First-principles data

Calculations on Cu2PdSn in P4/mmm with DFT-LDA yield a calculated VBM–CBM gap of 0.0 eV.
With SevenNet-l3i5+D3(BJ) (machine-learned potential), we obtain for Al₃B₃As₄Sb₂ in P3m1, #156 (+1.5% biaxial strain in the (0001) plane, other dimensions held) a strain energy per atom of 3.975 meV/atom and an avg. in-plane stress (+ = tension) of 2.158 GPa.
With r2SCAN meta-GGA, we obtain for CsPb₂F₅ in I4/mmm, #139 (+1.6% uniaxial strain along [100]) a lowest zone-center optical phonon frequency (negative if imaginary) of 50.38 cm⁻¹, an average electronic part of the relative permittivity of 3.109 and a directionally averaged long-wavelength refractive index of 1.763.
Calculations on BaAu₂AgZn₂ in P-3m1, #164 with DFT (PBEsol) yield a cell volume per atom of 21 A^3/atom.
With r2SCAN meta-GGA, we obtain for WRu in R3 (remark: doubtful) a basal-plane ρe-ph at 300 K of 289.8 μΩ·cm, a phonon-induced electrical resistivity in the c direction at 300 K of 354.4 μΩ·cm, an electron-phonon coupling strength λ of 1.411 and an electron MFP at 300 K of 1.159 nm.
Calculations on TiNbVBi in I4/mmm (-0.5% biaxial strain in the (100) plane) with PET-OMAD-S (machine-learned potential) (remark: without LO-TO splitting) yield a highest Γ-point phonon frequency of 240 cm⁻¹.
Calculations on Ti₂SiMoC₄ in P3m1, #156 with DFT (PBEsol) yield a lowest zone-center optical phonon frequency (negative if imaginary) of 70.70 cm⁻¹.
Calculations on AgGeP in R3m (on the lattice of AuGeP) with PET-OMAD-S (machine-learned potential) (remark: without LO-TO splitting) yield a highest Γ-point phonon frequency of 435 cm⁻¹.
With HSE06 hybrid DFT, we obtain for Cs2Na3LiAsP in Pm a calculated VBM–CBM gap of 0.9 eV.
With PET-OMat-S+D3(BJ) (machine-learned potential), we obtain for NaSnAs in P6₃mc, #186 a bulk modulus B of 28 GPa.
Calculations on Mg6InSn in P-6m2 with DFT (PBEsol) yield a formation energy per atom of -0.1 eV per atom.
Calculations on YRhNi in Imma with LDA (VWN) yield a D(E) averaged from about 0.2 eV below to about 0.2 eV above EF of 0.900 states/eV per atom.
With r2SCAN meta-GGA, we obtain for MgZn₃Te₄ in P-43m, #215 (+1.5% biaxial strain in the (110) plane) a cell volume per atom of 30 A^3/atom.
Calculations on Fe3PbSi2 in P-6m2 with DFT-LDA (remark: doubtful: it includes the strain energy of another functional's geometry) yield a formation energy per atom of 0.1 eV per atom.
Calculations on Zn₂Mg₂SeTe₃ in R3m, #160 (+2% uniaxial strain along [11-20]) with PET-MAD-S 1.6 (machine-learned potential) yield a lowest zone-center optical phonon frequency (negative if imaginary) of 28.70 cm⁻¹.
Calculations on Sr₂CuO₃ in Immm, #71 (-2% biaxial strain in the (010) plane) with HSE06 hybrid DFT yield a calculated VBM–CBM gap of 0.0 eV. In experiments on unstrained Sr2CuO3 (Immm), the optical gap is 1.5 eV (roughly, the absorption edge, at an unstated temperature).